{"compound": "Fe4Ir", "space_group": "I4/m", "system": "(110) surface, 4.6 Å film", "method": "DFT-PBEsol", "work function [eV]": 4.1}
{"compound": "Cu4ZrSnS6", "space_group": "Cm", "method": "OFR2", "remark": "doubtful: it includes the strain energy of another functional's geometry", "formation energy [eV/atom]": -0.6}
{"compound": "geikielite (magnesium metatitanate)", "space_group": "R-3", "method": "r2SCAN+D3(BJ)", "volume [Å³/atom]": 10, "observed": "volume 10.26 Å³/atom (diffraction)"}
{"compound": "La4SbP2Se", "space_group": "P2/m", "system": "C substituting for P (C_P) (site 1 of 2), on 1 of 8 sublattice sites", "method": "DFT-PBEsol", "density of states within about 0.4 eV of the Fermi level [states/eV per atom]": 0.287}
{"compound": "TaNb2WP4", "space_group": "Pmm2", "method": "DFT (r2SCAN)", "lattice constant a [Å]": 3.301, "lattice constant b [Å]": 3.320, "lattice constant c [Å]": 11.30}
{"compound": "FeCo4Al3", "space_group": "P4/mmm", "system": "(110) face, 8.0-Å-thick slab", "method": "DFT-PBEsol", "calculated band gap [eV]": 0.0}
{"compound": "BaMo6Te8", "space_group": "R-3", "system": "neutral Mo vacancy defect (Vac_Mo), 30-atom supercell, referenced to the pure elements", "method": "DFT (LDA)", "remark": "doubtful: it includes the strain energy of another functional's geometry", "formation energy [eV]": 2.1}
{"compound": "ZrVAt6", "space_group": "P-31m", "system": "neutral native Zr interstitial (Zr_i), calculated in a cell of 24 atoms", "method": "rev-vdW-DF2", "remark": "doubtful: the moment doesn't fit the electron count, so bands are partly filled on this k-mesh", "net spin moment of the cell [μB]": 9.995, "largest spin moment on one atom [μB]": 2.381}
{"compound": "Sr3In4Ge2", "space_group": "C2/m", "system": "(010) face, 6.9-Å-thick slab", "method": "DFT-PBEsol", "work function [eV]": 3.5}
{"compound": "two-layer pseudowollastonite (calcium metasilicate)", "system": "Nb substituting for Si (Nb_Si) (site 1 of 2), on 1 of 6 sublattice sites", "method": "hybrid DFT (HSE06)", "remark": "doubtful: two programs disagree under PBEsol", "substitution energy [eV]": 3.0}
{"compound": "PdSn", "system": "(110) thin film, thickness ≈ 10 Å, Ge substituted for the outermost Sn", "method": "DFT (r2SCAN)", "density of states within about 0.2 eV of the Fermi level [states/eV per atom]": 0.372}
{"compound": "ScInGaCrO6", "space_group": "R3", "method": "B3PW91", "largest spin moment on one atom [μB]": 2.859, "energy of mixing from ScIn2CrO6 and ScGa2CrO6 in the R3 structure [meV/atom]": 4.046}